{"compound": "PdIr4Sc5", "space_group": "#123", "method": "MACE-MPA-0 (machine-learned potential)", "isotropic shear modulus μ (Hill approximation) [GPa]": 58.37, "modulus of elasticity (Hill average) [GPa]": 154.8, "elastic stiffness c11 [GPa]": 215.2, "elastic stiffness c12 [GPa]": 115.8, "elastic stiffness c13 [GPa]": 123.1, "elastic stiffness c33 [GPa]": 183.8}
{"compound": "Cs4Ca2Cl4IBr3", "space_group": "Amm2", "system": "+1% uniaxial strain along [010], other dimensions held", "method": "r2SCAN", "E_strained − E_unstrained [meV per atom]": 0.287, "uniaxial stress (+ tensile, − compressive) [GPa]": 0.351}
{"compound": "Sn2HfSSe5", "space_group": "#156", "system": "[1-100] axis strained uniaxially by -0.75%", "method": "HSE06+D3", "mean ε_trans [%]": 0.192}
{"compound": "C10H8Cl2CuI2N2", "space_group": "P-1", "system": "+1% uniaxial strain along [100]", "method": "rVV10", "atomic volume [Å³ per atom]": 13.4, "experiment": "unstrained C10H8Cl2CuI2N2 (P-1): volume = 13.66 Å³/atom (120 K, diffraction)"}
{"compound": "NbCo4Pt", "space_group": "F-43m", "system": "+3% biaxial strain in the (001) plane, other dimensions held", "method": "PBEsol", "E_strained − E_unstrained [meV per atom]": 31.37, "mean biaxial stress (tension positive) [GPa]": 13.60}
{"compound": "C28H20N2O2S2", "space_group": "P21/c", "system": "at 1 GPa", "method": "SOGGA", "calculated energy band gap [eV]": 1.13}
{"compound": "zinc sulfide", "space_group": "#186", "system": "[1-100] axis strained uniaxially by +2.25%", "method": "r2SCAN", "lattice constant a [Å]": 3.867, "c [Å]": 49.56, "ρ_calc [g cm⁻³]": 4.098, "⟨dNN⟩ [Å]": 2.335, "shortest S nearest-neighbour distance [Å]": 2.334, "longest S bond length in the first coordination shell [Å]": 2.353, "experiment": "unstrained ZnS (16-layer polytype, P63mc): a = 3.82, c = 50.08 Å (diffraction); unstrained ZnS (phase not stated): density = 4 g/cm³"}
{"compound": "ZnLi8", "space_group": "#139", "method": "r2SCAN", "formation energy per atom [eV per atom]": -0.04}
{"compound": "Sc2CoGa", "space_group": "P4/mmm", "method": "MACE-MPA-0 (machine-learned potential)", "atomic volume [Å³ per atom]": 17.0}
{"compound": "NiVNb2", "space_group": "#40", "method": "rev-vdW-DF2", "density of states within about 0.2 eV of the Fermi energy [states/eV per atom]": 1.372}
{"compound": "ordered Zr0.8Ti0.2Mg", "space_group": "#123", "system": "(001)-plane biaxial strain: -1%", "method": "PBEsol", "atomic volume [Å³ per atom]": 20.6}
{"compound": "Pb2AuPt", "space_group": "#164", "method": "RPA@r2SCAN", "formation energy per atom [eV per atom]": -0.14}
{"compound": "W3NP", "space_group": "#140", "method": "r2SCAN", "atomic volume [Å³ per atom]": 13.2}
{"compound": "Cd4Pb6Se4TeS5", "space_group": "#6", "system": "[100] axis strained uniaxially by -3%", "method": "LC-ωPBE", "calculated energy band gap [eV]": 4.64}
{"compound": "Rb2SrSn2S4", "space_group": "C2/m", "system": "+2% biaxial strain in the (001) plane", "method": "r2SCAN", "electron effective mass [mₑ]": 0.44}
{"compound": "GaTl2Cs3O6", "space_group": "#12", "system": "(010)-plane biaxial strain: +0.75%", "method": "r2SCAN", "calculated smallest valence-to-conduction band gap at the same k-point [eV]": 1.628}
{"compound": "CoFeSi", "space_group": "#62", "system": "under an applied pressure of 5 GPa", "method": "HISS", "remark": "doubtful: the run may have ended in a false, metastable or unconverged electronic or spin state", "density of states within about 0.4 eV of the Fermi energy [states/eV per atom]": 0.261, "spin polarization P close to the Fermi level [%]": -29.18, "highest spin moment of any atom [μ_B]": 2.855}
{"compound": "BiGaRbH", "space_group": "#156", "method": "optB88-vdW", "lowest zone-center optical phonon frequency (negative if imaginary) [1/cm]": 69.59}
{"compound": "Pt2PbGa2", "space_group": "P63/mmc", "method": "PBEsol", "atomic volume [Å³ per atom]": 19.1}
{"compound": "PbFe5", "space_group": "#164", "system": "ferromagnetically ordered", "method": "PBEsol", "net spin moment [μ_B/atom]": 1.92}
{"compound": "TaNa2CsSe4", "space_group": "#121", "method": "AM05", "Debye characteristic temperature from elastic data [K]": 131.4}
{"compound": "NiPtRu2Si4", "space_group": "#38", "method": "r2SCAN", "ρ_calc [g cm⁻³]": 9.042, "⟨dNN⟩ [Å]": 2.388, "lattice constant a [Å]": 3.408, "lattice constant b [Å]": 6.036, "c [Å]": 10.15, "average nearest-neighbor distance at the 11-coordinate Ru site [Å]": 2.679}
{"compound": "KCsTeSe", "space_group": "#156", "system": "[11-20] axis strained uniaxially by -1.2%", "method": "PBEsol", "hole effective mass (harmonic mean over directions) [mₑ]": 1.503, "E_strained − E_unstrained [meV per atom]": 0.338, "uniaxial stress (+ tensile, − compressive) [GPa]": -0.186}
{"compound": "AlSiSb", "space_group": "P3m1", "system": "+3% biaxial strain in the (11-20) plane", "method": "MACE-MPA-0 (machine-learned potential)", "atomic volume [Å³ per atom]": 27.5}